Computed values

Task: estimate the rev-vdW-DF2 result for TiMoTe4 (space group C2/m) (+2% uniaxial strain along [010]).
Answer: density of states within about 0.4 eV of the Fermi level 0.731 states/eV per atom, energy relative to the unstrained cell 2.813 meV/atom and uniaxial stress, positive in tension 1.672 GPa

Task: estimate the PBE+D3(BJ) result for Li2GeTeO6 (space group R3) (+2% biaxial strain in the (0001) plane).
Answer: electron effective mass 0.55 electron masses

Task: estimate the PBE result for IrCo2 (space group #156) (uniaxial strain ∥ [1-100]: -0.5%).
Answer: mean transverse strain 0.134 %

Task: estimate the PET-MAD-S 1.6 (machine-learned potential) result for Sr2Cu2SiGe (space group Pmm2) (+2% biaxial strain in the (001) plane).
Answer: energy relative to the unstrained cell 5.159 meV/atom and mean in-plane stress, positive in tension 1.757 GPa

Task: estimate the PBE result for Li2Pd3Ni3 (space group Pbam).
Answer: magnetic moment 0.26 μB per atom

Q: What does PBE+D3(BJ) give for SnPtSe4 (space group P-3m1) (remark: doubtful: the average over energy may be far from the value at the Fermi level itself, and can even change the other way)?
A: The density of states within about 0.2 eV of the Fermi level is 0.177 states/eV per atom.

Q: What does SCAN give for ordered Hf0.75Zr0.25S2 (space group #38)?
A: The hole mass (harmonic mean over directions) is 0.396 m_e.

Task: estimate the PBE result for ordered Ge0.5Sn0.5BrI (space group #160) (uniaxial strain ∥ [1-100]: -2.4%).
Answer: hole mass (harmonic mean over directions) 1.788 m_e

When unstrained LaZn2 (Imma) is measured, the volume is 23.00 Å³/atom (diffraction).
Q: What does r²SCAN give for LaZn2 (space group #74) (+1.6% equibiaxial strain in (001))?
A: The volume is 22.2 Å³ per atom.

As measured, Ag3AsS3 (R3c) has a formation enthalpy of -111 kJ/mol (by high-temperature calorimetry).
Q: What does PET-OMat-S (machine-learned potential) give for Ag3AsS3 (space group R3c)?
A: The formation energy is -0.11 eV per atom.

Task: estimate the LDA result for HfZr2CN2 (space group #156).
Answer: density of states at the Fermi level 0.316 states/eV per atom

Task: estimate the r²SCAN result for Al3Sn (space group #139) (remark: doubtful: it relaxed to a cell whose proportions differ from the given one's by over 8%; without LO-TO splitting).
Answer: highest zone-center phonon 235 cm⁻¹